DFT results

Formula	Space group	Case	expt.	Functional	Result
AlAs3B2	P-6m2	-	-	PBE+D3(BJ)	lattice constant a 3.386 Å; lattice constant c 21.21 Å; density 4.310 g/cm³; mean distance to the nearest neighbour 2.095 Å; shortest distance from B to its first shell of neighbours 1.955 Å; longest distance from B to its first shell of neighbours 2.129 Å
K2CO3	P63/mmc	-	a = 5.66 Å (α, 773 K); K2CO3 (P21/c): density = 2428 kg/m³ (293 K)	DFT (PBE)	lattice constant a 5.787 Å; lattice constant c 7.135 Å; density 2.218 g/cm³; mean distance to the nearest neighbour 1.807 Å; shortest distance from K to its first shell of neighbours 2.707 Å; longest distance from K to its first shell of neighbours 2.917 Å
AgAsClNi	R3m	(0001)-plane biaxial strain: +1.6%	-	DFT (PBE)	lattice constant a 3.477 Å; lattice constant c 21.77 Å; density 6.053 g/cm³; mean distance to the nearest neighbour 2.465 Å; shortest distance from Cl to its first shell of neighbours 2.482 Å; longest distance from Cl to its first shell of neighbours 2.591 Å
wurtzite GaAs	P63mc	-	a = 3.989, c = 6.564 Å (powder); GaAs (zincblende, F-43m): density = 5.3 g/cm³ (300 K)	DFT (PBE)	lattice constant a 4.066 Å; lattice constant c 6.698 Å; density 5.009 g/cm³; mean distance to the nearest neighbour 2.494 Å; shortest distance from Ga to its first shell of neighbours 2.494 Å; longest distance from Ga to its first shell of neighbours 2.506 Å
ZrV3O8 (zirconium vanadium oxide)	C2/m	uniaxial strain ∥ [010]: -2%	-	DFT (PBEsol)	lattice constant a 9.209 Å; lattice constant b 5.797 Å; lattice constant c 4.652 Å; density 4.975 g/cm³; mean distance to the nearest neighbour 1.915 Å; shortest distance from Zr to its first shell of neighbours 2.062 Å
Sn3Ge5 (tin germanide)	P3m1	-	-	DFT (PBE)	lattice constant a 4.299 Å; lattice constant c 14.22 Å; density 5.248 g/cm³; mean distance to the nearest neighbour 2.613 Å
Cu2CdSnO4	P-3m1	-	-	DFT (PBEsol)	lattice constant a 3.411 Å; lattice constant c 11.49 Å; density 6.056 g/cm³; mean distance to the nearest neighbour 1.900 Å; shortest distance from O to its first shell of neighbours 1.753 Å; longest distance from O to its first shell of neighbours 1.851 Å
HfTaNbN3 (hafnium tantalum niobium nitride)	P21/m	-	-	DFT (PBEsol)	lattice constant a 5.509 Å; lattice constant b 3.091 Å; lattice constant c 7.622 Å; density 12.65 g/cm³; mean distance to the nearest neighbour 2.173 Å; β of the conventional cell 90.23 °
Al5As3GaP3	P3m1	pressurized to 1 GPa	-	DFT (r2SCAN)	lattice constant a 3.926 Å; lattice constant c 19.24 Å; density 3.378 g/cm³; mean distance to the nearest neighbour 2.387 Å; shortest distance from Al to its first shell of neighbours 2.360 Å; longest distance from Al to its first shell of neighbours 2.445 Å
W3Mn3Pt2	P-6m2	-1.5% biaxial strain in the (11-20) plane	-	DFT (PBEsol)	lattice constant a 5.429 Å; lattice constant c 4.173 Å; density 16.99 g/cm³; mean distance to the nearest neighbour 2.569 Å; shortest distance from Mn to its first shell of neighbours 2.511 Å; longest distance from Mn to its first shell of neighbours 3.011 Å
C2GeSi9	Cm	(010)-plane biaxial strain: -3%	-	DFT (r2SCAN)	lattice constant a 18.13 Å; lattice constant b 3.657 Å; lattice constant c 6.097 Å; density 3.043 g/cm³; mean distance to the nearest neighbour 2.049 Å; shortest distance from C to its first shell of neighbours 1.871 Å
MgCr4S8 (magnesium chromium sulfide)	R3m	-	-	DFT (PBE)	lattice constant a 6.893 Å; lattice constant c 17.35 Å; density 3.410 g/cm³; mean distance to the nearest neighbour 2.385 Å
Ga2NP	Cm	uniaxial strain ∥ [001]: +1%	-	DFT (PBEsol)	lattice constant a 12.92 Å; lattice constant b 3.508 Å; lattice constant c 6.142 Å; density 4.955 g/cm³; mean distance to the nearest neighbour 2.076 Å; shortest distance from P to its first shell of neighbours 2.252 Å
Sn3ZnO4 (tin zinc oxide)	R3m	pressurized to 2 GPa	-	rev-vdW-DF2	lattice constant a 3.702 Å; lattice constant c 33.20 Å; density 6.136 g/cm³; mean distance to the nearest neighbour 2.144 Å; shortest distance from Zn to its first shell of neighbours 2.013 Å; longest distance from Zn to its first shell of neighbours 2.159 Å
As3Ga4Sb	Cm	(001)-plane biaxial strain: +1.5%	-	DFT (PBEsol)	lattice constant a 13.74 Å; lattice constant b 4.149 Å; lattice constant c 7.010 Å; density 5.290 g/cm³; mean distance to the nearest neighbour 2.485 Å; shortest distance from As to its first shell of neighbours 2.442 Å
InLiO	P4/mmm	-	-	DFT (PBE)	lattice constant a 3.031 Å; lattice constant c 4.528 Å; density 5.500 g/cm³; mean distance to the nearest neighbour 2.183 Å